Computed values

We ran r2SCAN on MoHf$_2$CN$_2$ (P3m1, #156) (biaxially strained by -1.5% in the (0001) plane) and found that its calculated E$_{gap}$ is 0.0 eV.
When AgMo$_2$Te$_4$ (Fd$\bar{3}$m, #227) is calculated with revTPSS, the calculated E$_{gap}$ is 0.0 eV.
We ran PBE on AlV$_2$C MAX phase (P6$_3$/mmc, #194) (3 GPa) and found that its calculated E$_{gap}$ is 0.0 eV. When AlV2C (MAX phase, P63/mmc) at ambient pressure is measured, the band gap is 0 eV (a metal, no gap).
We ran PBEsol on PtNbSi (F$\bar{4}$3m, #216) and found that its calculated E$_{gap}$ is 0.0 eV.
We ran PBE+D3(BJ) on ordered GaAs$_{0.5}$Sb$_{0.5}$ (P3m1, #156) (biaxially strained by +1% in the (0001) plane) and found that its calculated E$_{gap}$ is 0.0 eV. When unstrained GaAs0.5Sb0.5 (alloy, F-43m) is measured, the band gap is 0.81 eV.
When cinnabar (HgS) (P3$_2$21, #154) (biaxially strained by -2.25% in the (10$\bar{1}$0) plane) is calculated with HSE06@PBE, the calculated E$_{gap}$ is 1.8 eV. In experiments on unstrained HgS (P3221), the band gap is 2.0 eV.
When InCuSSe (Pmm2, #25) ([100] axis strained uniaxially by -0.75%) is calculated with HSEsol, the calculated E$_{gap}$ is 0.9 eV. Measurements on unstrained InCuSSe (I-42d) find a band gap of 1.25 eV (powder, diffuse reflectance).
We ran r2SCAN on Zn$_2$PH (P$\bar{6}$m2, #187) and found that its calculated E$_{gap}$ is 0.0 eV.
We ran PBE on NiPtV (Imm2, #44) (ε$_{biax}$ = -3.6% in the (010) plane, all other strains zero) and found that its calculated E$_{gap}$ is 0.0 eV.
When AlB$_7$N$_8$ (Cmm2, #35) ([001] axis strained uniaxially by -2%) is calculated with GFN1-xTB (tight binding) (remark: doubtful: it relaxed to a cell whose proportions differ from the given one's by over 8%), the calculated E$_{gap}$ is 2.4 eV.
When SnCsCl$_2$Br perovskite (P4/mmm, #123) (biaxially strained by +2% in the (001) plane) is calculated with HSE06@PBE, the calculated E$_{gap}$ is 1.4 eV. In the lab, unstrained SnCsCl2Br (alloy, Pm-3m) shows a band gap of 2.42 eV (diffuse reflectance).
We ran HSE06 on GaInSc$_2$O$_6$ (Cm, #8) (Cm ordering, 57% unlike pairs) (remark: doubtful: the cells may differ in a second way, such as a distortion that only some of them made, so their differences needn't come from the stated change) and found that its calculated E$_{gap}$ is 4.3 eV.